First-principles data

FePtNi$_{6}$ [Pmm2, no. 25] (+2% biaxial (010) strain at constant perpendicular cell length) was studied in MACE-MPA-0 (machine-learned potential), where its E$_{strained}$ − E$_{unstrained}$ equals 12.77 meV per atom and its direction-averaged in-plane stress σ$_{ip}$ (positive for tension) equals 8.303 GPa.
Within AM05, ordered Zr$_{0.2}$Ti$_{0.8}$N [Immm, no. 71] (pressure: 3 GPa) is found to have a calculated E$_{gap}$ of 0.0 eV.
Within PBE, CoAg [R$\bar{3}$m, no. 166] is found to have a density of states within about 0.2 eV of the Fermi energy of 1.004 states/eV per atom, a Fermi-surface average of v$_{F}$ of 3.517 10⁵ m/s, a spin polarization near the Fermi level of -70.58 %, a largest single-site spin moment (m$_{max}$) of 1.835 μ_B and an energy relative to the Cmmm phase of -46.21 meV per atom.
Within PBEsol, ordered Zr$_{0.5}$Ti$_{0.5}$O$_{2}$ [P$\bar{4}$m2, no. 115] (pressure: 5 GPa) is found to have a cell length a of 3.461 angstrom, a c-axis lattice parameter of 5.076 angstrom, a mass per unit volume of 5.546 g cm⁻³, a mean nearest-neighbour distance of 1.982 angstrom, a distance from oxygen to the closest atom in its first coordination shell of 1.953 angstrom and a largest O–ligand distance in the first coordination shell of 2.012 angstrom. In the lab, Zr0.5Ti0.5O2 (orthorhombic, Pbcn) at ambient pressure shows a density of 5.15 g/cm³ (theoretical density from unit cell).
Within PET-OMat-S (machine-learned potential), HfNb$_{3}$O$_{8}$ [C222, no. 21] is found to have a V/N of 13 A^3/atom.
NiAs-type MnSb [P63/mmc] (spins ferromagnetic) was studied in AM05, where its density of states within about 0.4 eV of the Fermi energy equals 0.732 states/eV per atom, its spin polarization near the Fermi level equals -19.90 % and its largest single-site spin moment (m$_{max}$) equals 3.092 μ_B. Experiment gives MnSb (NiAs type, P63/mmc) an ordered moment of 3.3 μB (powder, for Mn, 293 K, magnetic form factor extrapolated to zero scattering vector, neutron diffraction).
YInGa$_{6}$N$_{8}$ [C2/m, no. 12] was studied in SevenNet-0 (machine-learned potential), where its V/N equals 11 A^3/atom.
Within PBEsol, Al4P2AsSb [Cm] (remark: without LO-TO splitting) is found to have a highest-frequency Γ mode without LO–TO splitting of 426 1/cm.
ZnGeN$_{2}$ [R3m, no. 160] was studied in PET-MAD-S 1.6 (machine-learned potential), where its C$_{44}$ equals 78.35 GPa.
Within PBE, Sr$_{2}$ZrSnO$_{6}$ [P4/mmm, no. 123] is found to have a mass per unit volume of 5.622 g cm⁻³, a mean nearest-neighbour distance of 2.236 angstrom, a cell length a of 5.844 angstrom, a c-axis lattice parameter of 4.162 angstrom and a Sn-site bond length averaged over the 6 nearest neighbours of 2.064 angstrom.
ordered In$_{0.75}$Ga$_{0.25}$N [P6$_{3}$mc, no. 186] was studied in HSE06@PBE, where its calculated E$_{gap}$ equals 1.2 eV.
Within PBEsol, a free-standing 2D crystal of In$_{2}$STe$_{2}$ is found to have a mean nearest-neighbour distance of 2.782 angstrom, a thickness t measured between outermost atomic centres of 6.787 angstrom, a cell length a of 4.035 angstrom and an average first-shell bond length around the In site of 2.825 angstrom.
ordered Hf$_{0.25}$Zr$_{0.75}$S$_{2}$ [P$\bar{4}$3m, no. 215] was studied in PBEsol (remark: without LO-TO splitting), where its highest-frequency Γ mode without LO–TO splitting equals 381 1/cm.
Within LDA, Ta$_{2}$O$_{5}$ [I4/mmm, no. 139] is found to have a calculated direct band gap of 1.565 eV. In experiments on Ta2O5 (Amm2), the band gap is 4.0 eV (powder, diffuse reflectance).
HfSnGe$_{4}$Si$_{2}$O$_{16}$ [C2/m, no. 12] ([001], [010] shear strain component = +1.5%) was studied in PBEsol, where its average electron effective mass equals 0.31 m₀.
Within MACE-MPA-0 (machine-learned potential), Sr$_{2}$RuNbO$_{6}$ [P4/mmm, no. 123] (biaxially strained by +2% in the (001) plane) is found to have a V/N of 14 A^3/atom.